First-principles data

Formula & Space group & System & measured & Functional & Remark & Result \\
\hline
In3Ga3Al2N8 & Cm, no. 8 & neutral vacant gallium site (site 2 of 3), 32-atom cell & - & r2SCAN+D3(BJ)-ATM & - & net spin moment of the cell 3 μB; largest spin moment on one atom 0.564 μB \\
HfTiN2 & Pmmn & (010) surface, 6.6 Å film & - & rev-vdW-DF2 & - & work function 2.8 eV \\
MgZnO2 & R-3m & neutral Mg-on-Zn antisite, 28-atom cell & Mg0.5Zn0.5O (alloy): band gap = 4.5 eV (film, metastable solid solution) & PW91 & - & theoretical widest gap near the Fermi level 2.603 eV; theoretical gap between filled and empty levels 2.603 eV \\
B19 WIr(1 0 0) & Pmma, no. 51 & 6.7 Å film & - & r²SCAN & - & theoretical band gap 0.0 eV \\
CdSnO3 & R32 & neutral Sn vacancy, 30-atom cell, from the pure elements & - & PET-OMat-S+D3(BJ) (machine-learned potential) & - & defect formation energy 10.6 eV \\
Hf2ZrNb2S10 & - & two-dimensional crystal & - & RPBE & - & density of states within about 0.4 eV of the Fermi level 0.303 states/eV per atom \\
Sc3Ga5BAl3N12 & P31m, no. 157 & - & - & optB86b-vdW & - & theoretical band gap 2.4 eV \\
fluorite-type CoSi2 & Fm-3m & (111) surface, 12.3 Å film & - & PET-OMat-S (machine-learned potential) & - & surface energy 1.3 J/m2 \\
GaAl2N3 & Cm, no. 8 & neutral vacant nitrogen site (site 3 of 6), 36-atom cell, from the pure elements & - & SevenNet-l3i5 (machine-learned potential) & - & defect formation energy 5.8 eV \\
tetragonal WSi2 & I4/mmm & under -3.6% of biaxial strain in the (001) plane & - & MS2 & - & density of states within about 0.4 eV of the Fermi level 0.147 states/eV per atom \\
ScTaO4 (scandium orthotantalate) & Cmc21, no. 36 & - & - & GGA-PBE & doubtful & hole mass (harmonic mean over directions) 1.488 m_e \\
MgPb(1 0 0) & C2/m, no. 12 & 11.0 Å film & - & GGA-PBEsol & - & mean distance to the nearest neighbour 3.115 Å; distance between the film's outermost nuclei 8.206 Å; shortest distance between two atoms 3.069 Å \\
AlP & I-4m2 & As substituting for P, under -0.8% of biaxial strain in the (001) plane, 1 in 27 & undoped AlP (zincblende, F-43m): band gap = 2.45 eV (298 K, indirect) & GGA-PBEsol & - & theoretical widest gap near the Fermi level 1.392 eV; theoretical gap between filled and empty levels 1.392 eV \\
antifluorite disodium telluride & - & - & volume = 32.60 Å³/atom (diffraction) & GGA-PBE & - & volume 33 Å³/atom \\
SnBi & - & (001)-cut slab, about 10 Å thick & - & GGA-PBEsol & - & density of states within about 0.2 eV of the Fermi level 0.554 states/eV per atom \\
orthorhombic palladium monogermanide(0 0 1) & - & 12.4 Å film & - & GGA-PBEsol & - & work function 4.6 eV \\
K2PdBr3Cl & Amm2 & - & - & GGA-PBEsol & doubtful & hole mass (harmonic mean over directions) 3.157 m_e \\
InAl4P3As2 & Imm2, no. 44 & - & - & GGA-PBEsol & - & longitudinal speed of sound in a polycrystal 6.126 km/s; transverse speed of sound in a polycrystal 3.388 km/s; elastic Debye temperature 399.1 K \\
Pt2NiCuAl5(11-20) & P3m1, no. 156 & 4.0 Å film & - & GGA-PBE & doubtful: it includes the strain energy of another functional's geometry & surface energy 1.4 J/m2 \\
Ni2SiGe & Pmc21, no. 26 & - & - & GGA-PBE & - & theoretical band gap 0.0 eV \\
YSc3In2P6 & C2/m & - & - & LAK & - & density of states within about 0.4 eV of the Fermi level 0.085 states/eV per atom \\
MoGeSi(1 0 0) & I4mm, no. 107 & 8.2 Å film & - & GGA-PBE & - & mean distance to the nearest neighbour 2.599 Å; distance between the film's outermost nuclei 6.694 Å; shortest distance between two atoms 2.536 Å \\
TiW2Se3Te3 & - & sheet & - & GGA-PBE & doubtful: the cell and its end members may not have kept one structure & energy of mixing from TiSeTe and WSeTe as such sheets 63.33 meV/atom \\
WHfS2Se2 & P3m1, no. 156 & bismuth-on-hafnium substitution, 1 in 4 & - & rev-vdW-DF2 & - & lattice constant a 3.420 Å; lattice constant c 12.75 Å; mean distance from the doped site to its 6 nearest neighbours 2.792 Å; change in volume per atom 1.988 % \\
BaThTe4 & C2/m, no. 12 & - & - & r2SCAN+D4 & - & density of states within about 0.4 eV of the Fermi level 0.119 states/eV per atom \\
WAs(1 1 0) & I41md, no. 109 & 7.1 Å film & - & LDA & - & surface energy 1.7 J/m2 \\
Sc2AlN3(0 0 1) & I4/mmm, no. 139 & 6.5 Å film & - & GGA-PBEsol & - & mean distance to the nearest neighbour 2.048 Å; distance between the film's outermost nuclei 4.132 Å; shortest distance between two atoms 2.030 Å \\
Cd2PI & P3m1, no. 156 & - & - & revTPSS & doubtful: it includes the strain energy of another functional's geometry & energy of formation -0.2 eV/atom \\
InGa2Al3N6 & Cm, no. 8 & neutral aluminum-on-gallium antisite (site 2 of 2), 36-atom cell & - & GGA-PBE & - & theoretical widest gap near the Fermi level 2.079 eV; theoretical gap between filled and empty levels 2.079 eV \\
KLaHf2O6(1 0 0) & I-42m, no. 121 & 11.4 Å film & - & GGA-PBEsol & - & mean distance to the nearest neighbour 2.120 Å; distance between the film's outermost nuclei 10.49 Å; shortest distance between two atoms 1.944 Å \\
rock-salt yttrium mononitride(0 0 1) & Fm-3m, no. 225 & 7.4 Å film & bulk YN (Fm-3m): band gap = 1.5 eV & HSE06@PBE & - & theoretical band gap 1.5 eV \\
CrO2 & - & (001) film, about 7 Å thick, with S for the outermost O & - & r²SCAN & - & net moment 0.7 μB/atom \\